DFT results

ordered Si<sub>0.5</sub>Ge<sub>0.5</sub> (P4<sub>3</sub>22, #95) by HSE -> computed band gap 0.97 eV [experiment: Si0.5Ge0.5 (alloy, amorphous): optical gap = 1.43 eV (film, hydrogenated a-Si,Ge:H, about 50 at.% Ge, magnetron sputtered, Tauc plot)]
AlCuRu (Cmcm, #63) by MACE-MPA-0 (machine-learned potential) (remark: without LO-TO splitting) -> highest zone-center phonon 350 cm-1
AgCs<sub>2</sub>Cl<sub>7</sub> (I4/mmm, #139) by DFT-LDA (remark: doubtful: it includes the strain energy of another functional's geometry) -> formation energy -1.18 eV/atom
Ta<sub>2</sub>HfO<sub>4</sub> (I4<sub>1</sub>/amd, #141) by TASK (remark: doubtful) -> density of states within about 0.4 eV of the Fermi level 0.272 states/eV per atom
2H-WSe<sub>2</sub> by r2SCAN+rVV10 -> volume 20.8 Å³/atom [experiment: volume = 20.15 Å³/atom (diffraction)]
AuPt (R-3m, #166), on the lattice of PtPd by DFT-LDA -> lowest optical phonon at the zone centre (negative if imaginary) 91.25 cm⁻¹
BaSr2Cu6Al3 (C2/m) by r2SCAN+D3(BJ)-ATM -> formation energy -0.22 eV/atom
Hg<sub>3</sub>BeTe<sub>2</sub>S<sub>2</sub> (Cmm2, #35) by GGA-PBEsol (remark: doubtful: the cell and its end members may not have kept one structure) -> energy of mixing from BeHg3Te4 and BeHg3S4 in the P-43m structure 30.57 meV/atom